Calculated properties

Crystal, Symmetry, System, expt., Theory, Remark, Result
hafnium dioxide (HfO2), "Pbca, No. 61", under biaxial strain of +2.4% in the (001) plane, unstrained HfO2 (phase not stated): smallest direct gap 5.9 eV, HSE06@PBE, -, theoretical minimum direct energy gap 5.794 eV
Ga1 Sn1 Te2, "P4/mmm, No. 123", -, -, PET-OMat-S (machine-learned potential), -, volume 29.7 Å^3/atom
B1 In1 N2, "P-6m2, No. 187", -, -, HSE06, -, theoretical bandgap energy 0.54 eV
51R-carborundum, -, under biaxial strain of -1% in the (0001) plane, -, Tersoff (force field), -, total energy per atom referenced to zero strain 3.921 meV/atom; mean in-plane stress σ∥ (positive = tensile) -6.348 GPa
Ba2 O6 Ru1 Ti1, "P4/mmm, No. 123", under biaxial strain of -3% in the (001) plane, -, WC, -, DOS within ~0.2 eV of EF 0.334 states/eV per atom; maximum spin magnetic moment on a single atom 0.001 Bohr magnetons
Cs1 Ga1 O6 Re2, "P4/mmm, No. 123", under biaxial strain of -3% in the (001) plane, -, PBEsol, -, magnetic moment 0.06 μB per atom
AuAg2CuIn12, Pmm2, at 0.5 GPa, -, PBEsol, -, theoretical bandgap energy 0.00 eV
lithium iron arsenide (LiFeAs), "P4/nmm, No. 129", +0.5% uniaxial strain parallel to [001], -, PBEsol, -, mean lateral strain ε_lat -0.105 %
Ge3 Si5, "P3m1, No. 156", -, -, LDA, -, theoretical minimum direct energy gap 0.526 eV
beta1-NiZn, P4/mmm, +3% uniaxial strain along [100], -, LDA, -, DOS within ~0.2 eV of EF 0.332 states/eV per atom
Al1 In1 N2, "Cm, No. 8", +3% uniaxial strain parallel to [100], -, RPBE, -, total energy per atom referenced to zero strain 7.257 meV/atom; tension-positive uniaxial stress 5.873 GPa
W2SSe2Te, P3m1, -, -, r²SCAN+D3(BJ), -, theoretical minimum direct energy gap 0.862 eV
Fe2OS, R3m, -, -, PBE, -, ⟨vF⟩ 1.423 10⁵ m/s; maximum spin magnetic moment on a single atom 3.089 Bohr magnetons
L12 Pt3Sn, -, under biaxial strain of -0.75% in the (110) plane, unstrained Pt3Sn (Pm-3m): volume 16.00 Å³/atom (diffraction), PET-OMAD-S (machine-learned potential), -, volume 15.9 Å^3/atom
P4 Si3, "P31c, No. 159", -, -, RPBE+D3, -, theoretical minimum direct energy gap 0.873 eV
Mg1 Mo1, "Pm-3m, No. 221", -, -, PBEsol, without LO-TO splitting, ω_max(Γ) 313 cm⁻¹